DFT results

Calculations on K2Be5C3N8 in Pmm2 (compare: mixture) with PBEsol yield a V_PBEsol of 13.75 Å³/atom and an E_f (PBEsol) of -0.730 eV/atom.

With PBEsol, we obtain for Na2SO3 in P-3 (compare: mixture) a V_PBEsol of 13.17 Å³/atom and an E_f (PBEsol) of -1.729 eV/atom. When it is measured, the volume is 13.10 Å³/atom (diffraction) and the formation enthalpy is -1100.8 kJ/mol (298 K).

With PBEsol, we obtain for Mg2TiO3(TeO3) in P-3 (compare: mixture) a V_PBEsol of 12.70 Å³/atom and an E_f (PBEsol) of -2.387 eV/atom.

Calculations on CsAc2CuSe4 in Cmcm (compare: mixture) with PBEsol yield a V_PBEsol of 31.34 Å³/atom and an E_f (PBEsol) of -1.550 eV/atom.

Calculations on Mg3BeSe4 in I-42m (compare: mixture) with PBEsol yield a V_PBEsol of 23.53 Å³/atom and an E_f (PBEsol) of -1.081 eV/atom.

Calculations on CaFeF5 in C2/c (compare: mixture) with PBEsol yield a V_PBEsol of 14.40 Å³/atom, an E_f (PBEsol) of -2.901 eV/atom and a largest atomic magnetic moment calculated with the PBEsol functional of 3.81 Bohr magnetons. Experimentally, CaFeF5 (P21/c) has a volume of 14.11 Å³/atom (diffraction).

With PBEsol, we obtain for ordered Na0.5Li0.5BeN in Aea2 (compare: mixture) a V_PBEsol of 10.88 Å³/atom and an E_f (PBEsol) of -0.760 eV/atom.

With PBEsol, we obtain for LiPt in P-6m2 (compare: elements) a V_PBEsol of 13.46 Å³/atom and an E_f (PBEsol) of -0.572 eV/atom. In the lab, it shows a volume of 13.62 Å³/atom (diffraction).

With PBEsol, we obtain for LaZn2Ga2 in I4/mmm (compare: mixture) a V_PBEsol of 18.92 Å³/atom and an E_f (PBEsol) of -0.540 eV/atom.

Calculations on Hf5Si3 in P63/mcm (compare: mixture) with PBEsol yield a V_PBEsol of 18.00 Å³/atom and an E_f (PBEsol) of -0.806 eV/atom. In the lab, it shows a formation enthalpy of -559 kJ/mol (298 K).

With PBEsol, we obtain for Na2ZnO2 in Ibam (compare: structure) a V_PBEsol of 13.18 Å³/atom and an E_f (PBEsol) of -1.371 eV/atom. Experiment gives Na2ZnO2 (phase not stated) a formation enthalpy of -188 kcal/mol (298 K).

With PBEsol, we obtain for CsK2Sb in Fm-3m (compare: elements) a V_PBEsol of 38.96 Å³/atom and an E_f (PBEsol) of -0.420 eV/atom.

With PBEsol, we obtain for shandite-type Ni3Pb2Se2 (compare: mixture) a V_PBEsol of 18.22 Å³/atom, an E_f (PBEsol) of -0.258 eV/atom and a largest atomic magnetic moment calculated with the PBEsol functional of 0.00 Bohr magnetons. Experimentally, it has a volume of 18.59 Å³/atom (diffraction).

With PBEsol, we obtain for HgB2S4 in I-4 (compare: mixture) a V_PBEsol of 16.84 Å³/atom and an E_f (PBEsol) of -0.345 eV/atom.